Calculated properties

crystal & space group & case & method & calculated smallest valence-to-conduction band gap at the same k-point [eV] & expt. \\
\hline
NaCl-type lithium iodide & - & - & GLLB-SC & 7.326 & optical gap 5.94 eV (lowest exciton peak) \\
lithium strontium hexafluoroaluminate (LiSrAlF₆) & P312 & - & GW (G₀W₀@PBEsol) & 11.64 & LiSrAlF6 (P-31c): optical gap 10.4 eV (optical absorption edge) \\
stannic sulfide (SnS₂) & - & sheet & PBEsol & 1.739 & - \\
Ta3VO10 & Pm & - & optB88-vdW+U & 2.017 & - \\
zinc-blende copper monochloride & F4̄3m & - & MS2 & 0.651 & band gap 3.4 eV (sphalerite, 4.2 K, direct) \\
ordered Hf₀.₅Ti₀.₅Se₂ & I4₁/amd & - & WC & 0.846 & - \\
4H-elemental silicon & P6₃/mmc & - & HSE06 & 2.087 & Si (diamond, Fd-3m): smallest direct gap 3.35 eV (0 K, at zone centre) \\
ordered Ga₀.₆Al₀.₄Sb & R3m & - & HSE06 & 1.117 & Ga0.6Al0.4Sb (alloy, F-43m): band gap 1.16 eV (300 K, cast ingot, p-type 8.6e17 to 2.8e18 cm-3, optical) \\
ordered Hf₀.₂₅Ti₀.₇₅O₂ & Cm & - & HSE06 & 4.642 & - \\
H₄InNF₄ & I4/mcm & - & r²SCAN+rVV10 & 4.653 & - \\
bayerite H3AlO3 & P21/c & -3% biaxial strain in the (100) plane & PBE0@PBE & 8.513 & - \\
ZrS2 & P21/c & +0.8% biaxial strain in the (010) plane & PBE0@PBE & 2.634 & - \\